tetragonal SmScAs in P4/nmm, no. 129
functional: PBE
volume: 23.3 Å3/atom

orthorhombic CuC4N3 in Ima2, no. 46
functional: r2SCAN
volume: 14.2 Å3/atom

Mn3ReO6 in P1
functional: r2SCAN+U
largest local moment: 4.09 μB
spontaneous magnetization: 0.00 T
energy gain of the FM state over the most stable alternative spin configuration: -37.6 meV per magnetic atom
observed: Mn3ReO6 (P21/c): ordered moment = 4.5 μB (for Mn, the largest, on the perovskite's A sites, at 10 K, by neutron diffraction, on a powder)

tetragonal SrOs4Si4 in P42/nmc, no. 137
functional: r2SCAN
density: 11.10 g/cm3
cohesive energy per atom: 6.23 eV atom⁻¹
D(EF): 0.55 per eV per atom

tetragonal NaCdPb2 in I4/mmm, no. 139
functional: LDA
net spin moment: 0.00 Bohr magnetons per atom

orthorhombic CaFeOSe in Cmc21, no. 36
functional: r2SCAN linear response
energy width of the spin-wave dispersion from a linear-response (LR) calculation: 85 meV
Curie-Weiss temperature from linear response: -422 K
magnon velocity from linear response: 29.9 km s⁻¹
Néel temperature in the mean-field approximation (linear response): 557 K

orthorhombic VMnB in Pnma, no. 62
functional: r2SCAN
largest local moment: 1.48 μB
absolute DOS spin polarization at EF: 48 %

tetragonal Cs2NiF5 in P4/mmm, no. 123, transition: Néel
functional: r2SCAN linear response
Curie-Weiss temperature from linear response: -307 K
energy width of the spin-wave dispersion from a linear-response (LR) calculation: 208 meV
magnon velocity from linear response: 129.5 km s⁻¹

TlYTe2 in R-3m
functional: r2SCAN+rVV10
volume: 34.3 Å3/atom

CsNbMo2S6 in Amm2
functional: r2SCAN+rVV10
enthalpy of formation: -1.21 eV atom⁻¹

tetragonal GdPd4AgCd4 in P4/m, no. 83
functional: r2SCAN
largest local moment: 7.06 μB
spontaneous magnetization: 0.46 T
absolute DOS spin polarization at EF: 2 %
energy gain of the FM state over the most stable alternative spin configuration: 0.0 meV per magnetic atom

hexagonal ScBeGa in P63/mmc, no. 194
functional: r2SCAN
G: 86.7 GPa
elastic modulus (E): 200 GPa

Ra4CuO5 in Cmcm
functional: r2SCAN+rVV10
calculated direct band gap: 0.97 eV

NaF·3H2O in Imm2
functional: r2SCAN+rVV10
enthalpy of formation: -1.38 eV atom⁻¹

monoclinic Na7Fe3O8 in C2, no. 5
functional: r2SCAN
enthalpy of formation: -1.63 eV atom⁻¹

trigonal ScTaMoO7 in P31c, no. 159
functional: r2SCAN
volume: 20.7 Å3/atom

trigonal CO2 in P-3m1, no. 164
functional: r2SCAN+D4
volume: 21.0 Å3/atom
observed: CO2 (Pa-3): volume = 14.82 Å³/atom (150 K, diffraction)

hexagonal ordered Cs0.75Rb0.25Te in P-6m2, no. 187
functional: r2SCAN+rVV10
enthalpy of formation: -1.03 eV atom⁻¹

tetragonal PbSO4 in I-42m, no. 121
functional: r2SCANh
calculated direct band gap: 5.65 eV
calculated band gap including spin-orbit coupling: 4.94 eV
density: 5.71 g/cm3
signed distance to the hull of all other phases (positive above): 11 meV/atom
observed: PbSO4 (Pnma): density = 6.2 g/cm³ (298 K)

tetragonal MgCuBe in P4122, no. 91
functional: r2SCAN
density: 4.22 g/cm3
signed distance to the hull of all other phases (positive above): 18 meV/atom
cohesive energy per atom: 3.24 eV atom⁻¹
D(EF): 0.26 per eV per atom

tetragonal SrLuRu4Ge4 in P4/mmm, no. 123
functional: r2SCAN
net spin moment: 0.00 Bohr magnetons per atom

orthorhombic Sc5NiSi2 in Amm2, no. 38
functional: r2SCAN
net spin moment: 0.00 Bohr magnetons per atom

anatase HfO2
functional: PBE
density: 8.13 g/cm3
cohesive energy per atom: 7.68 eV atom⁻¹
observed: HfO2 (phase not stated): density = 10.2 g/cm³, cohesive energy = 7.815 eV per atom (heats of formation)

tetragonal CmTlPb2Po4 in I-4m2, no. 119
functional: r2SCAN
enthalpy of formation: -0.59 eV atom⁻¹